Computed values

DFT-PBEsol run on KZn2AlO4 (I-42m) finished: calculated Eg^dir = 2.142 eV
GW (G0W0@r²SCAN) run on ordered K0.5Na0.5CuBr2 (I222, no. 23) finished: calculated Eg^dir = 4.314 eV
N12-SX run on SrGeAs2O8 (C2/m, no. 12) finished: calculated Eg^dir = 5.315 eV
DFT-HSE06 run on AlB3N3As (Cm, no. 8) (remark: doubtful) finished: calculated Eg^dir = 0.901 eV
evGW0@r²SCAN run on ScGe2InSeS4 (Cm, no. 8) finished: calculated Eg^dir = 1.625 eV
DFT-r2SCAN run on PbHgSe2 (P-4m2, no. 115), biaxially strained by +3% in the (110) plane, cell otherwise fixed finished: calculated Eg^dir = 0.944 eV
r²SCAN+D3(BJ) run on TeSe2 (R-3m, no. 166), +1.5% [1-100] uniaxial strain, lateral dimensions fixed finished: calculated Eg^dir = 0.220 eV
HSE06+D3(BJ) run on AsP3O4F4 (P1, no. 1) (remark: doubtful: it relaxed to a cell whose proportions differ from the given one's by over 8%) finished: calculated Eg^dir = 5.342 eV
DFT-PBEsol run on AlVO4 (F-43m) finished: calculated Eg^dir = 3.565 eV
DD-RSH-CAM run on Al3PAsSb (Cm), at 1.5 GPa finished: calculated Eg^dir = 1.440 eV
DFT-HSE06 run on ordered In0.2Ga0.2Al0.6As (Imm2, no. 44) finished: calculated Eg^dir = 1.812 eV
DFT (LDA) run on Zn2SiO4 (I-42m, no. 121) finished: calculated Eg^dir = 3.554 eV [measured: Zn2SiO4 (willemite, R-3): band gap = 5.4 eV]
r²SCAN+SOC run on Ga2BaTe4 (Cccm, no. 66) finished: calculated Eg^dir = 0.930 eV
DD-RSH-CAM run on ordered YInSe2.5S0.5 (Cm, no. 8) finished: calculated Eg^dir = 1.511 eV
DFT-HSE06 run on ordered Zr0.5Ti0.5SiO4 (Immm, no. 71) finished: calculated Eg^dir = 2.911 eV
GLLB-SC run on GaBAs2 (R3m, no. 160), +0.5% (10-10) biaxial strain finished: calculated Eg^dir = 0.535 eV
DFT-HSE06 run on GaAlPBi (Pmm2, no. 25) finished: calculated Eg^dir = 0.335 eV, hole effective mass mh* harmonically averaged over directions = 0.094 mₑ
TASK run on Sn2ZrS2Se4 (P3m1, no. 156), +2.4% [0001] uniaxial strain, lateral dimensions fixed finished: calculated Eg^dir = 1.627 eV
DFT-HSE06 run on AuCsF6 (R-3, no. 148), -1% (10-10) biaxial strain finished: calculated Eg^dir = 4.525 eV
HSE12 run on AlCdAgSe3 (Cm, no. 8) finished: calculated Eg^dir = 1.700 eV
DFT-HSE06 run on ZnK2Cs2P2 (R-3m, no. 166), biaxially strained by +1.5% in the (11-20) plane, cell otherwise fixed finished: calculated Eg^dir = 1.776 eV
DSH run on Cd2HgSeTe2 (Cm), +1.12% shear strain between [001] and [010] finished: calculated Eg^dir = 1.033 eV
DFT-HSE06 run on Hg3Zn5S5Se3 (P3m1), +2.4% biaxial strain in the (0001) plane, other dimensions held finished: calculated Eg^dir = 0.789 eV, E_strained − E_unstrained = 10.99 meV per atom, average in-plane stress (σxx + σyy)/2 (tensile > 0) = 2.990 GPa
DFT-r2SCAN run on HfSc2MgO6 (R3, no. 146) finished: calculated Eg^dir = 5.176 eV
evGW0@PBEsol run on AuBS2 (P2_1, no. 4), in the unit cell of AgBS2 finished: calculated Eg^dir = 1.534 eV
sX-LDA run on AgCa2LiBr6 (R3, no. 146), +4.5% [1-100] uniaxial strain, lateral dimensions fixed finished: calculated Eg^dir = 4.280 eV
DFT (LDA) run on ZnPbF6 (R-3) finished: calculated Eg^dir = 1.964 eV
DFT (LDA) run on half-Heusler SnIrNb, +1.6% (001) biaxial strain finished: calculated Eg^dir = 0.894 eV
DFT-PBEsol run on Ba2ZnTe2F2 (P-4m2) finished: calculated Eg^dir = 1.511 eV
DFT-HSE06 run on full-Heusler AlFe2Ta, +2.4% (110) biaxial strain finished: calculated Eg^dir = 1.413 eV
DFT-HSE06 run on alpha-SnS, uniaxial strain ∥ [010]: -2.25% finished: calculated Eg^dir = 1.678 eV, E_strained − E_unstrained = 1.908 meV per atom, uniaxial stress (+ tensile, − compressive) = -1.066 GPa [measured: unstrained SnS (orthorhombic puckered-layer (Pmcn), Pnma): smallest direct gap = 1.28 eV (300 K, polarized reflection/transmission)]
DFT (LDA) run on MgZn4SSe4 (R3m) finished: calculated Eg^dir = 1.334 eV